CuAu-ordered Ga0.5Al0.5N | HSE06@PBE | calculated smallest direct gap 4.196 eV
tetragonal SnZnO2 (P4mm, No. 99) | PBE+D2 | calculated smallest direct gap 1.805 eV
monoclinic AlIn2PAs2 (Cm, No. 8), +1.6% strain along [010], no Poisson relaxation | TPSS | calculated smallest direct gap 0.965 eV
Hf2Zr3O10 (R-3m), at 8 GPa | DFT (PBE) | calculated smallest direct gap 3.766 eV
trigonal ordered In0.25Al0.75N (P3m1, No. 156), pressurized to 4 GPa | HSE06 hybrid DFT | calculated smallest direct gap 2.606 eV
trigonal Al3P2As (P3m1, No. 156) | DFT (PBE) | calculated smallest direct gap 2.413 eV
Sr2TiSnO6 (Fm-3m) | WC | calculated smallest direct gap 3.160 eV
Ge2BiSb3Te8, two-dimensional crystal, in-plane strain: +2.25%, biaxial | PW91 (remark: doubtful: the gap is so narrow that the bands may be crossed or inverted) | calculated smallest direct gap 0.408 eV
rhombohedral Zn3TeO6 (R3, No. 146), lattice fixed to that of Ni3TeO6 | DFT (PBEsol) | calculated smallest direct gap 1.517 eV
monoclinic GeSi2N4 (Pm, No. 6), +3% strain applied along the [100] axis | PBE+D3(BJ) | calculated smallest direct gap 3.675 eV
Na2Bi2S3Te (Cm), +1.6% uniaxial strain along [100], other dimensions held | PBE0@PBE | calculated smallest direct gap 2.554 eV
3C-SiC (F-43m) | GW (G0W0@LDA) | calculated smallest direct gap 5.699 eV [expt.: smallest direct gap = 6.0 eV (cubic, 300 K)]
trigonal Bi2Pb2Se5 (P-3m1, No. 164) | HSE06 hybrid DFT | calculated smallest direct gap 0.851 eV
cubic Cs3Sb (Fm-3m), -1.2% uniaxial strain along [110] | HSE06@PBE | calculated smallest direct gap 1.796 eV [expt.: unstrained Cs3Sb (alloy, Fd-3m): band gap = 1.6 eV (300 K)]
2H-WSSe | DFT (PBE) | calculated smallest direct gap 1.726 eV [expt.: WSSe (alloy, P63/mmc): optical gap = 1.77 eV (1 layer, micro-photoluminescence peak)]
rhombohedral AgPO3 (R3m, No. 160) | DFT (PBEsol) | calculated smallest direct gap 1.338 eV